Calculated properties

AlBP2 in P3m1, #156, +0.5% biaxial strain in the (11-20) plane
functional: DFT (PBEsol)
volume: 16 Å³/atom

Rb3VO8 in I-42m, #121
functional: DFT (PBEsol)
long-wavelength refractive index (mean over directions): 1.731

gamma-TiAl in P4/mmm, #123, +1.5% biaxial strain in the (001) plane
functional: revPBE
volume: 17 Å³/atom

YScGaN3 in P3m1
functional: B3LYP
calculated band gap: 2.3 eV

Ta2RuAg in I4/mmm, #139
functional: DFT (PBEsol)
density of states within about 0.2 eV of the Fermi level: 0.713 states/eV per atom
mean Fermi velocity: 4.971 10⁵ m/s
elastic constant C11: 243.2 GPa
elastic constant C12: 256.5 GPa
elastic constant C13: 176.9 GPa
elastic constant C33: 355.3 GPa

antifluorite Li2Se in Fm-3m, #225
functional: DFT (PBE)
volume: 18 Å³/atom
measured: volume = 18.05 Å³/atom (diffraction)

rutile-type RuO2
functional: DFT (PBE)
lowest optical phonon at the zone centre (negative if imaginary): 182.1 cm⁻¹

antifluorite Na2Se in Fm-3m, #225, +3% uniaxial strain along [001], other dimensions held
functional: rSCAN
energy relative to the unstrained cell: 3.046 meV/atom
uniaxial stress, positive in tension: 1.494 GPa

PdPtSn2 in P-3m1
functional: r2SCAN meta-GGA
calculated band gap: 0.0 eV

B2 WMo in Pm-3m
functional: DFT (PBE)
volume: 16 Å³/atom

GaAlNP in Pmm2
functional: DFT (PBEsol)
elastic Debye temperature: 544.3 K

ScRh3B in Pm-3m
functional: DFT-LDA
density of states within about 0.2 eV of the Fermi level: 0.612 states/eV per atom

K7NaO4 in P-43m
functional: DFT (PBEsol)
density: 2.436 g/cm³
mean distance to the nearest neighbour: 2.692 Å
lattice constant a: 6.264 Å
mean distance from Na to its 4 nearest neighbours: 2.650 Å
mean distance from K to its 4 nearest neighbours: 2.722 Å

rock-salt SrTe in Fm-3m, at 1 GPa
functional: DFT (PBEsol)
mean lattice thermal conductivity at 300 K: 10.91 W/(m K)
mean lattice thermal conductivity at 300 K with a single isotope of each element: 11.26 W/(m K)

B3P2Sb in I-4m2, #119
functional: TASK
hole mass (harmonic mean over directions): 0.214 m_e

PbSiO4 in I41md, #109
functional: r2SCAN meta-GGA
density: 7.586 g/cm³
mean distance to the nearest neighbour: 1.813 Å
lattice constant a: 6.561 Å
lattice constant c: 6.087 Å
mean distance from Pb to its 6 nearest neighbours: 2.130 Å
mean distance from Si to its 6 nearest neighbours: 1.860 Å